DFT-LDA run on PtCl2Br2 (space group #10) finished: formation energy = -0.7 eV/atom
AM05 run on CsRbCaCl4 (space group I4mm) finished: hole mass (harmonic mean over directions) = 2.965 m_e
SCAN0 run on Y2Se3 (diyttrium triselenide) (space group #12) finished: computed smallest direct gap = 3.515 eV
r²SCAN run on SrAgRhH6 (space group #216) finished: electron effective mass = 0.57 m_e
r2SCAN-L run on YSc4GaN6 (space group #164), with the lattice vectors of YSc4InN6 finished: computed smallest direct gap = 1.382 eV
HSE06+D3 run on beta-GaSe (space group P63/mmc), -0.75% uniaxial strain along [1-100] (remark: without LO-TO splitting) finished: highest zone-center phonon = 312 cm-1 [experiment: unstrained GaSe (hexagonal layered (beta), P63/mmc): highest zone-centre phonon 306.4 cm⁻¹ (single crystal, Raman scattering)]
rMS-RPBEl run on Nb3Hg (space group #223) finished: computed band gap = 0.0 eV
MACE-MPA-0 (machine-learned potential) run on Ba3SrNb2O9 (space group #164), uniaxial strain ∥ [11-20]: +1% finished: energy relative to the unstrained cell = 0.669 meV/atom, uniaxial stress, positive in tension = 1.298 GPa
r2SCAN+D3(BJ) run on NbMo3S4Se2Te2 (space group #156) finished: elastic constant C33 = 56.41 GPa, elastic constant C44 = 15.55 GPa, Poisson's ratio (Hill average) = 0.252
GGA-PBEsol run on HfTeH2 (space group #160) (remark: doubtful) finished: static dielectric constant = 35
GGA-PBEsol run on BeAg2Br4 (space group #121) finished: elastic constant C13 = 18.54 GPa, elastic constant C33 = 28.37 GPa, elastic constant C44 = 7.95 GPa, Poisson's ratio (Hill average) = 0.373, longitudinal speed of sound in a polycrystal = 2.291 km/s, transverse speed of sound in a polycrystal = 1.031 km/s
GGA-PBEsol run on HfTi2Au2NiAl3 (space group #38), with the lattice vectors of HfTi2Rh2NiAl3 finished: density of states within about 0.2 eV of the Fermi level = 0.694 states/eV per atom